| Compound | Symmetry | lab value | Method | Remark | Theoretical band gap [eV] |
|---|---|---|---|---|---|
| Fr2HfCl6 | I4/mmm | - | HSEsol | - | 5.63 |
| orthorhombic trichromium dicarbide | - | band gap = 0 eV (metallic, no gap) | r2SCAN | - | 0.00 |
| Au1 Cs3 Sn4 | P-4m2, tetragonal | - | HSE06 | - | 0.79 |
| Al3 Lu1 Sb1 Se5 | P-31m, trigonal | - | HSE06 | - | 1.59 |
| B4 Ir3 Sc1 | P63/m, hexagonal | - | PBE | - | 0.00 |
| Ho2 O4 Sr1 | Pnma, orthorhombic | - | HSE06 | 4f levels left out | 5.30 |
| Cl1 Se1 Zr1 | P-1, triclinic | - | HSE06 | - | 0.00 |
| YF3 | P-3m1 | - | HSE06 | - | 9.85 |
| Cl6 Cu1 I2 Nb1 | Cm, monoclinic | - | HSE06 | - | 1.51 |
| RbCoMn3O8 | Cm | - | r2SCAN+rVV10 | - | 1.00 |
| NiCo2O4 | Imma | - | HSE06 | - | 1.44 |
| Cs2 Ni1 Te2 | Immm, orthorhombic | - | DD-r2SCANH with spin-orbit coupling | - | 1.79 |
| As1 B1 S3 | P213, cubic | - | HSE06 | - | 3.35 |
| antifluorite diberyllium carbide | - | - | HSE06+D3 | - | 1.94 |
| ABW-type CsAlSiO4 | - | - | r2SCAN0 | - | 7.56 |
| CsCl-type MnHg | Pm-3m | band gap = 0 eV (metallic, no gap) | PBE | - | 0.00 |
| Al1 F6 Tl1 | P4122, tetragonal | - | PBE0 | - | 5.84 |
| As1 Ba1 Li1 | P-6m2, hexagonal | - | r2SCAN | - | 0.99 |
| Al1 Os2 V1 | Pm-3m, cubic | - | r2SCAN | - | 0.00 |
| F2 O8 Sr3 W2 | P-1, triclinic | - | HSE06 | - | 6.14 |
| Cr1 Fe1 P2 | Pmn21, orthorhombic | - | r2SCAN | - | 0.00 |
| NbI3 | C2/m | - | HSE06 | - | 0.99 |
| Na2Ca6O7 | P-3m1 | - | HSE06 | - | 1.88 |
| Na1 Te2 Tl1 | I-42d, tetragonal | - | PBE | - | 0.58 |
| BaTe2O6 | Cmcm | - | r2SCAN | - | 2.51 |
| Na2MgF4 | Fd-3m | - | HSE06 | - | 8.64 |
| Lu2 S5 Sn1 Tl2 | R3m, rhombohedral | - | HSE06 | - | 0.79 |
| BSF | R3m | - | HSE06 | - | 4.97 |
| Ba2GaNbO6 | P-3m1 | - | r2SCANh | - | 4.42 |
| BaMgHgAs2 | Pnma | - | r2SCAN+rVV10 | - | 0.76 |
| Be1 C1 Mg1 | P63/mmc, hexagonal | - | DD-RSH-CAM | - | 1.15 |
| CsCl-type rubidium iodide | - | RbI (Fm-3m): optical gap = 5.7 eV (lowest absorption peak) | HSE06 | - | 4.37 |